Calculated properties

When Au2 Cs1 K1 S4 [P4/m] is calculated with HSE06, the calculated bandgap is 2.00 eV. When CdCl2-type NiCl₂ is calculated with HSE06, the calculated bandgap is 4.23 eV. In experiments on it, the band gap is 4.7 eV (single crystal, 100 K, photoconductivity).